First-principles data

AM05 run on AgNbO3 in Pbcm finished: atomic volume = 12 Å³/atom [measured: volume = 12.15 Å³/atom (292 K, diffraction)]
rev-vdW-DF2 run on theta-Fe4Al13 in C2/m finished: ΔE_f = -0.3 eV per atom
r²SCAN+D3 run on green phase BaY2CuO5 finished: atomic volume = 14 Å³/atom [measured: volume = 13.65 Å³/atom (diffraction)]
revPBE run on HoRh in Pm-3m finished: ΔE_f = -0.9 eV per atom [measured: formation enthalpy = -174 kJ/mol (298 K, high temperature calorimetry)]
PET-OMat (a learned potential that was trained on PBE), at its own relaxed structure and not DFT's run on Ir2S3 in Pbcn finished: ΔE_f = -0.4 eV per atom [measured: formation enthalpy = -56 kcal/mol (298 K)]
LDA run on minium (Pb3O4) finished: ΔE_f = -1.2 eV per atom [measured: formation enthalpy = -734.7 kJ/mol (tetragonal, 298 K)]
MS2 run on HfAu in P4/nmm finished: atomic volume = 19 Å³/atom
vdW-DF2 run on LaCoGe3 in I4mm finished: site-resolved spin magnetic moment of Co = 0.00 μB
r²SCAN+D4 run on Ba2NiWO6 in Fm-3m finished: P-wave velocity = 5.68 km/s, transverse sound velocity = 3.17 km/s, T_Debye = 444 K
PBE+D3 run on perovskite YTiO3 finished: atomic volume = 11 Å³/atom [measured: volume = 11.47 Å³/atom (127 K, diffraction)]
PBE0 run on cubanite (CuFe2S3) (remark: in its own antiferromagnetic order) finished: net magnetization = 0.0 μB/atom
PBE run on tetragonal BiOI in P4/nmm finished: lattice constant a = 4.033 angstrom, unit-cell parameter c = 10.438 angstrom [measured: a = 3.99, c = 9.21 Å (powder, 295 K, X-ray diffraction)]